Calculated properties

With r2SCAN+U, we obtain for La2Mn2O7 in Fd-3m a largest atomic moment of 2.80 μB, a magnetisation of 0.51 T and a lead of parallel spins over the best other order of 8 meV per magnetic atom.
Measurements on Fe3GeTe2 (P63/mmc) find an ordered moment of 1.625 μB (for Fe, saturation moment per Fe at 0 K) and a saturation moment per atom of 0.7391 μB (2 K, vibrating-sample magnetometry). Calculations on Fe3GeTe2 in P63/mmc with r²SCAN (remark: the magnetic order is undecided) yield a largest atomic moment of 2.80 μB, a magnetisation of 0.68 T, a size of the spin polarisation at Fermi level of 28 % and a lead of parallel spins over the best other order of 4 meV per magnetic atom.
With r²SCAN, we obtain for Y3CN in P3m1 (remark: the magnetic order is undecided) a largest atomic moment of 0.03 μB, a magnetisation of 0.04 T and a size of the spin polarisation at Fermi level of 24 %.
Experiment gives MoF3 (rhombohedral VF3 type, R-3c) an ordered moment of 3 μB (for Mo, approximate, neutron diffraction). With r2SCAN+rVV10, we obtain for MoF3 in C2/m a largest atomic moment of 1.13 μB, a magnetisation of 0.00 T and a lead of parallel spins over the best other order of -129.5 meV per magnetic atom.
With r²SCAN, we obtain for Mn6Sc2S9 in P-31m a largest atomic moment of 4.29 μB, a magnetisation of 0.00 T and a lead of parallel spins over the best other order of -63 meV per magnetic atom.
Calculations on CrWO5 in P4/n with r2SCAN+U yield a largest atomic moment of 1.38 μB, a magnetisation of 0.00 T and a lead of parallel spins over the best other order of -37 meV per magnetic atom.
With r²SCAN, we obtain for Sr3GeV2O9 in P-3m1 a largest atomic moment of 0.82 μB, a magnetisation of 0.14 T, a size of the spin polarisation at Fermi level of 100 % and a lead of parallel spins over the best other order of 5.7 meV per magnetic atom.
With r²SCAN, we obtain for La6Co2Ga in Immm (remark: the magnetic order is undecided) a largest atomic moment of 0.86 μB, a magnetisation of 0.00 T, a size of the spin polarisation at Fermi level of 0.00 % and a lead of parallel spins over the best other order of -3 meV per magnetic atom.
With r²SCAN, we obtain for CaMgN2 in R-3m a largest atomic moment of 0.35 μB, a magnetisation of 0.00 T and a lead of parallel spins over the best other order of -25 meV per magnetic atom.
Calculations on HgNiAsO4 in P-1 with r2SCAN+U yield a largest atomic moment of 1.71 μB, a magnetisation of 0.00 T and a lead of parallel spins over the best other order of -6 meV per magnetic atom.
With r²SCAN, we obtain for Ni8Pt in Immm a largest atomic moment of 0.89 μB, a magnetisation of 0.75 T, a size of the spin polarisation at Fermi level of 76 % and a lead of parallel spins over the best other order of 59 meV per magnetic atom.
Calculations on BiCoRh2O5 in Cmcm with r2SCAN+U yield a largest atomic moment of 2.48 μB, a magnetisation of 0.23 T, a size of the spin polarisation at Fermi level of 84 % and a lead of parallel spins over the best other order of 7 meV per magnetic atom.